DFT results

We ran r²SCAN on the (001) surface of BaSr8La3O12 [P4/mmm] and found that its surface energy γ is 0.48 J m-2. When Be$_3$CoS$_4$ [I$\bar{4}$2m, tetragonal] is calculated with r²SCAN, the E$_{form}$ is -1.00 eV per atom. In the lab, Hf0.5Ti0.5O2 (columbite-type (alpha-PbO2), disordered cations, Pbcn) shows a bulk modulus of 147 GPa (ceramic, 300 K, high-pressure x-ray diffraction). When ordered Hf$_{0.5}$Ti$_{0.5}$O$_2$ [P2/c, monoclinic] is calculated with r²SCAN, the bulk modulus is 166 GPa. We ran r²SCAN on LaPa7O19 [R3m] (temperature: 300) and found that its phonon thermal conductivity along the c axis at room temperature from r2SCAN Boltzmann transport calculations is 3.24 W/(m K).